Simulation summary

FeB in Cmcm, ε_[010] = +1%, uniaxial by TPSS => N(E) within ~0.2 eV of E$_{F}$ 0.696 states/eV per atom, mean Fermi speed 3.064 10⁵ m/s, spin polarization near the Fermi level -44.03 %, largest single-site spin moment (m$_{max}$) 1.529 μB; vs observed: unstrained FeB (Pnma): ordered moment 1.1 μB (for Fe, 4 K, magnetisation)
ordered MoTe$_{1.25}$S$_{0.75}$ in Cm by r2SCAN+rVV10 (remark: doubtful) => electron effective mass 0.74 mₑ
MgS in P3m1 by PET-OMat-S+D3(BJ) (machine-learned potential) => mean atomic volume 22.2 Å³ per atom; vs observed: MgS (Fm-3m): volume 17.61 Å³/atom (diffraction)
Hf3Mo2Se9Te in P3m1, at 2 GPa by r2SCAN+rVV10 => volume change -4.784 %
IrCo$_{5}$ in P$\bar{6}$2m, +2.4% [1$\bar{1}$00]/[0001] shear strain by PBEsol+DMFT => largest long-lived d-shell local moment in the paramagnetic state 0.639 μB, largest instantaneous d-shell moment m$_{inst}$ 1.596 μB, quasiparticle mass renormalization 1.842
ordered Ga$_{0.5}$Al$_{0.5}$As in P$\bar{4}$m2, +5.4% [100]/[001] shear strain by DFT (PBEsol) => harmonic average of the effective mass of holes over crystal directions 0.151 mₑ, strain-induced change in total energy 10.94 meV/atom, τ$_{shear}$ 2.850 GPa
Li2CdGeS3Te in Cm by MACE-MPA-0 (machine-learned potential) => lowest zone-centre optic mode frequency (negative when imaginary) 47.37 cm⁻¹
TeAsCl in P3m1 by rev-vdW-DF2 (remark: without LO-TO splitting) => ω$_{max}$(Γ) 239 cm⁻¹
InAlO$_{3}$ in R3c, under biaxial strain of -1.5% in the (0001) plane by GW (G₀W₀@r2SCAN) => theoretical minimum direct energy gap 4.714 eV
Sn$_{3}$Ta$_{2}$SSe$_{9}$ in P3m1 by LAK => N(E) within ~0.4 eV of E$_{F}$ 0.266 states/eV per atom
LuCoGa$_{5}$ in P4/mmm, ε_[110] = +0.8%, uniaxial by r2SCAN meta-GGA => mean atomic volume 16.5 Å³ per atom
InB$_{2}$N$_{3}$ in P6$_{3}$/m by r2SCAN+rVV10 => harmonic average of the effective mass of holes over crystal directions 1.641 mₑ
C$_{12}$H$_{12}$Br$_{4}$CuN$_{2}$ in P$\bar{1}$, under 2 GPa by r2SCAN meta-GGA => N(E) within ~0.4 eV of E$_{F}$ 0.082 states/eV per atom
Ba$_{2}$SrO$_{3}$ in C2/m, ordered, space group C2 by r2SCANh => theoretical band gap 3.47 eV
NbTe2 in P-6m2 by rev-vdW-DF2 => N(E) within ~0.4 eV of E$_{F}$ 0.776 states/eV per atom
Ag3SbO4 in C2/c, on the lattice of Ag3AsO4 by HSE06 hybrid DFT => theoretical band gap 0.74 eV